Calculated properties

Neutral V_O (site 1 of 3) in monoclinic BaGeAs₂O₈ [C2/m, #12] (36-atom cell, chemical potentials of the pure elements) was studied in hybrid DFT (HSE06) (remark: doubtful: two programs disagree under PBEsol), where its formation energy equals 2.32 eV.
A (10-10)-oriented surface of hexagonal MgSc₂B₆ [P6/mmm, #191] (slab thickness = 9.3 Å) was studied in vdW-DF-cx (remark: doubtful: it includes the strain energy of another functional's geometry), where its E_surf equals 3.21 J/m2.
Within hybrid DFT (HSE06), neutral V_Ag in orthorhombic AuAg₄In₇ [Amm2, #38] (calculated in a cell of 24 atoms) is found to have a near-Fermi-level density of states (DOS, window half-width ≈ 0.4 eV) of 0.344 states/eV per atom.
Within DFT (r2SCAN), Zr₂GaC MAX phase is found to have a near-Fermi-level density of states (DOS, window half-width ≈ 0.2 eV) of 0.313 states/eV per atom.
Within DFT-PBEsol, HfNbRh6 [P4/mmm] is found to have a near-Fermi-level density of states (DOS, window half-width ≈ 0.4 eV) of 0.745 states/eV per atom.
A (100)-oriented surface of orthorhombic Rh₃In [Pmmn, #59] (slab thickness = 6.8 Å) was studied in r²SCAN+SOC, where its near-Fermi-level density of states (DOS, window half-width ≈ 0.2 eV) equals 1.223 states/eV per atom.
The (11-20) surface of MgNi2In4 [R-3m] (10.7 Å film) was studied in DFT-PBEsol, where its near-Fermi-level density of states (DOS, window half-width ≈ 0.2 eV) equals 0.521 states/eV per atom.
tetragonal CuMn₄GaSe₈ [I-4m2, #119] was studied in hybrid DFT (HSE06), where its largest local magnetic moment (spin contribution) equals 4.131 μB.
monoclinic Ta₂Te₃ [C2/m, #12] was studied in r²SCAN+D3(BJ)-ATM, where its near-Fermi-level density of states (DOS, window half-width ≈ 0.2 eV) equals 0.336 states/eV per atom.
Within HSE12s, neutral Ca_Mg in tetragonal CaMg₂Cu₂ [I4/mmm, #139] (calculated in a cell of 25 atoms) is found to have a near-Fermi-level density of states (DOS, window half-width ≈ 0.4 eV) of 0.401 states/eV per atom.
S_N (4-fold site) in tetragonal Nb₄N₅ [I4/m, #87] (sublattice concentration 1/20) was studied in DFT (r2SCAN), where its a-axis lattice constant equals 6.976 angstrom, its unit cell dimension c equals 4.280 angstrom, its average nearest-neighbor distance at the 4-coordinate dopant site equals 2.371 angstrom and its volume change per atom equals 2.820 %.
Neutral V_O (site 4 of 4) in rhombohedral Ba₂SrCr₂O₈ [R3m, #160] (26-atom cell, chemical potentials of the pure elements) was studied in DFT (r2SCAN), where its formation energy equals 4.10 eV.
Within hybrid DFT (HSE06), orthorhombic Ru₂CoNiAl₄ [Cmmm, #65] is found to have a calculated band-gap energy of 0.00 eV.
Neutral V_P (site 1 of 6) in trigonal In₂GaAl₃P₆ [P3m1, #156] (calculated in a cell of 36 atoms) was studied in CAM-B3LYP, where its calculated E_LUMO − E_HOMO equals 0.000 eV and its largest local magnetic moment (spin contribution) equals 0.184 μB.
orthorhombic RbLiBr₂ [Immm, #71] was studied in PET-OMAD-S (machine-learned potential), where its V/N equals 30.6 Å^3/atom. In the lab, RbLiBr2 (Cmcm) shows a volume of 31.56 Å³/atom (diffraction).
monoclinic Ag₂BrCl₃ [Pm, #6] was studied in r²SCAN+D4, where its calculated band-gap energy equals 0.00 eV.